Calculated properties

Task: estimate the HSE06 result for LuSnSbO<sub>6</sub> (P312, trigonal).
Answer: average volume per atom 12.7 Å3/atom

Q: What does r2SCAN+rVV10 give for Zn<sub>2</sub>GeSiN<sub>4</sub> (Pc, monoclinic)?
A: The average volume per atom is 10.7 Å3/atom.

Q: What does r2SCAN+rVV10 give for NaBeSnF<sub>7</sub> (P2<sub>1</sub>/c, monoclinic)?
A: The average volume per atom is 16.3 Å3/atom.

Q: What does r2SCAN+rVV10 give for BaAuTl3 (I4mm)?
A: The average volume per atom is 29.5 Å3/atom.

Task: estimate the r2SCAN result for Pd<sub>8</sub>Pt<sub>11</sub>Zn<sub>5</sub> (P4/mmm, tetragonal).
Answer: average volume per atom 14.7 Å3/atom

Q: What does r2SCAN+rVV10 give for K<sub>2</sub>SnH<sub>6</sub> (Fm-3m, cubic)?
A: The average volume per atom is 14.9 Å3/atom.

Q: What does r2SCAN+rVV10 give for TlCuI<sub>2</sub> (I-4m2, tetragonal)?
A: The average volume per atom is 31.7 Å3/atom.

Q: What does r2SCAN give for ordered LaIn<sub>0.25</sub>Al<sub>0.75</sub> (Amm2, orthorhombic)?
A: The average volume per atom is 27.5 Å3/atom.

Task: estimate the r2SCAN result for Li<sub>2</sub>RhCu (P-6m2, hexagonal).
Answer: average volume per atom 12.9 Å3/atom

Q: What does r2SCAN give for AlSiP<sub>4</sub> (P2<sub>1</sub>/c, monoclinic)?
A: The average volume per atom is 16.5 Å3/atom.

Task: estimate the r2SCAN+rVV10 result for tungsten(VI) oxide (WO<sub>3</sub>) (P2<sub>1</sub>/c, monoclinic).
Answer: average volume per atom 12.7 Å3/atom
When WO3 (P4/nmm) is measured, the volume is 13.83 Å³/atom (diffraction).

Task: estimate the r2SCAN result for MgRh<sub>2</sub>Sn (Fm-3m, cubic).
Answer: average volume per atom 15.5 Å3/atom

Task: estimate the r2SCAN result for ordered Hf<sub>0.5</sub>Zr<sub>0.5</sub>O<sub>2</sub> (P2<sub>1</sub>/c, monoclinic).
Answer: average volume per atom 11.2 Å3/atom

Task: estimate the r2SCAN+rVV10 result for YNiAl<sub>2</sub> (Cmcm, orthorhombic).
Answer: average volume per atom 17.6 Å3/atom

Task: estimate the r2SCAN+rVV10 result for Rb<sub>2</sub>Ge<sub>2</sub>O<sub>5</sub> (R32, rhombohedral).
Answer: average volume per atom 19.1 Å3/atom

Q: What does HSE06 give for Al<sub>10</sub>SiO<sub>17</sub> (P6<sub>3</sub>mc, hexagonal)?
A: The average volume per atom is 10.7 Å3/atom.

Task: estimate the rev-vdW-DF2 result for TlBr (Cmcm).
Answer: average volume per atom 33.7 Å3/atom
Experimentally, TlBr (Pm-3m) has a volume of 31.52 Å³/atom (diffraction).

Q: What does r2SCAN give for Rh<sub>6</sub>Cu<sub>3</sub>Al<sub>46</sub> (I4, tetragonal)?
A: The average volume per atom is 16.2 Å3/atom.

Q: What does PBEsol give for Zn2F5 (Cmmm)?
A: The average volume per atom is 13.6 Å3/atom.

Q: What does r2SCAN give for LiCaN (P4<sub>2</sub>/mmc, tetragonal)?
A: The average volume per atom is 15.3 Å3/atom.

Task: estimate the vdW-DF3-opt2 result for GaSCl (Pnnm).
Answer: average volume per atom 23.4 Å3/atom

Q: What does r2SCAN give for SrLaNi₄P₄ (Cmmm)?
A: The average volume per atom is 16.4 Å3/atom.

Q: What does r2SCAN+rVV10 give for AgTmTe2 (P3m1)?
A: The average volume per atom is 30.7 Å3/atom.

Task: estimate the r2SCAN+rVV10 result for CsP<sub>2</sub> (P2<sub>1</sub>/m, monoclinic).
Answer: average volume per atom 36.4 Å3/atom